{"compound": "Au1 Cu1 Nb2 Si4", "space_group": "P-4m2", "system": "at the lattice parameters of Zr2AuCuSi4", "method": "PBE", "calculated electronic band gap [eV]": 0.00}
{"compound": "ordered Cd2Sn0.5Si0.5O4", "space_group": "I-4", "method": "HSE06@PBE", "calculated electronic band gap [eV]": 2.48}
{"compound": "ordered PdTe0.5Se0.5S", "space_group": "P21", "system": "at 8 gigapascals", "method": "rVV10", "calculated electronic band gap [eV]": 0.00}
{"compound": "Cs4Ge3S3", "space_group": "Fmm2", "system": "on the lattice of Cs4Si3S3", "method": "r2SCAN", "calculated electronic band gap [eV]": 0.00}
{"compound": "cubic AlAs", "system": "under biaxial strain of -3% in the (001) plane", "method": "GW (G0W0@LDA)", "calculated electronic band gap [eV]": 1.67, "experiment": "unstrained AlAs (F-43m): band gap = 2.16 eV"}
{"compound": "SnSi2CGe2", "space_group": "P3m1", "system": "-3% uniaxial strain along [0001]", "method": "PBEsol", "calculated electronic band gap [eV]": 0.00}
{"compound": "S1 Zn1", "space_group": "R3m", "method": "HSE06", "calculated electronic band gap [eV]": 3.51, "experiment": "S1 Zn1 (sphalerite, F-43m): band gap = 3.6 eV"}
{"compound": "As2 Ge1 S2 Te2", "space_group": "I-4m2", "method": "PBEsol", "calculated electronic band gap [eV]": 0.00}
{"compound": "ordered W0.5Mo0.5Se0.5Te1.5", "space_group": "P3m1", "system": "under biaxial strain of -1% in the (0001) plane", "method": "HSE06@PBE", "calculated electronic band gap [eV]": 1.09}
{"compound": "InGa4Bi5", "space_group": "R3m", "method": "PBEsol", "calculated electronic band gap [eV]": 0.00}
{"compound": "Nb1 S1 Se3 W1", "space_group": "P3m1", "system": "under biaxial strain of +1% in the (0001) plane", "method": "LDA", "calculated electronic band gap [eV]": 0.00}
{"compound": "Al2 O6 Sr1 Zr1", "space_group": "Imm2", "system": "at 3 gigapascals", "method": "HSE06@PBE", "calculated electronic band gap [eV]": 5.46}
{"compound": "ordered Ge0.5Si0.5S2", "space_group": "I-4", "system": "under biaxial strain of -1% in the (001) plane", "method": "PBEsol", "calculated electronic band gap [eV]": 2.22}
{"compound": "cubic PbHfO3", "space_group": "Pm-3m", "system": "at 5 GPa", "method": "PBEsol", "calculated electronic band gap [eV]": 2.38, "experiment": "PbHfO3 (perovskite, Pbam) at ambient pressure: band gap = 3.4 eV (optical measurement)"}
{"compound": "ordered Ga0.75Al0.25N", "space_group": "P3m1", "method": "HSE06@PBE", "calculated electronic band gap [eV]": 3.66, "experiment": "Ga0.75Al0.25N (alloy, P63mc): band gap = 3.95 eV (film, 106 nm, 300 K, spectroscopic ellipsometry)"}
{"compound": "ordered In0.75Ga0.25As", "space_group": "Amm2", "system": "at 2 gigapascals", "method": "PBE+D3(BJ)", "calculated electronic band gap [eV]": 0.00, "experiment": "In0.75Ga0.25As (alloy, F-43m) at ambient pressure: band gap = 0.57 eV (12 K, band-to-band photoluminescence peak)"}
{"compound": "Cr2 O7 Rb2", "space_group": "C2/c", "system": "[010] axis strained uniaxially by +3%", "method": "PW91", "calculated electronic band gap [eV]": 2.79}
{"compound": "α-CsPbCl3", "system": "(001)-plane biaxial strain: +1.6%, cell clamped out of plane", "method": "LDA", "calculated electronic band gap [eV]": 2.01}
{"compound": "Lu2 O2 Se1", "space_group": "P-3m1", "system": "at the lattice parameters of Pr2O2Se", "method": "PBEsol", "remark": "doubtful", "calculated electronic band gap [eV]": 1.41}
{"compound": "CdHg3S2Se2", "space_group": "P3m1", "method": "PBEsol", "calculated electronic band gap [eV]": 0.00}
{"compound": "NaH4BO4", "space_group": "P21/c", "system": "at 2 GPa", "method": "PBE0@PBE", "calculated electronic band gap [eV]": 8.00}
{"compound": "InAg3Li4S4", "space_group": "P-43m", "method": "PBEsol", "calculated electronic band gap [eV]": 0.98}
{"compound": "B1 N1 O2", "system": "sheet, uniaxial strain of -1% in the sheet plane, transverse to the shortest primitive vector", "method": "PBE0@PBE", "calculated electronic band gap [eV]": 3.14}
{"compound": "Li2 S4 Sn1 Zn1", "space_group": "I-42m", "system": "[100] axis strained uniaxially by +1.5%", "method": "LDA", "calculated electronic band gap [eV]": 1.51, "experiment": "unstrained Li2 S4 Sn1 Zn1 (Pc): band gap = 2.87 eV (powder, diffuse reflectance)"}
{"compound": "H1 Li1 O6 Ta2", "space_group": "R3", "method": "rSCAN", "calculated electronic band gap [eV]": 4.00}
{"compound": "Al8 Ba1 La1", "space_group": "Cmmm", "method": "rVV10", "calculated electronic band gap [eV]": 0.00}
{"compound": "Nb1 S5 Se3 W3", "space_group": "P3m1", "method": "optB88-vdW", "calculated electronic band gap [eV]": 0.00}
{"compound": "cubic BaZrO3", "system": "pressure 8 GPa, Pm-3m symmetry before optimization", "method": "HSE06@PBE", "calculated electronic band gap [eV]": 5.14, "experiment": "BaZrO3 (perovskite, Pm-3m) at ambient pressure: band gap = 5.0 eV (powder, optical spectroscopy)"}
{"compound": "C6 Si5 Sn1", "space_group": "Pm", "method": "PBE0@PBE", "calculated electronic band gap [eV]": 2.42}
{"compound": "α-Si3N4", "system": "under biaxial strain of -3% in the (0001) plane", "method": "PBE+D3", "calculated electronic band gap [eV]": 5.09, "experiment": "unstrained Si3N4 (P31c): optical gap = 5.6 eV (powder, diffuse reflectance edge)"}
{"compound": "1T-TaSe2", "system": "(0001)-plane biaxial strain: -3%, cell clamped out of plane", "method": "LDA", "calculated electronic band gap [eV]": 0.00, "experiment": "unstrained TaSe2 (P63/mmc): band gap = 0 eV (a metal, no gap)"}
{"compound": "BaMoP2O8", "space_group": "C2/m", "system": "-0.8% biaxial strain in the (001) plane", "method": "PBE", "calculated electronic band gap [eV]": 0.00}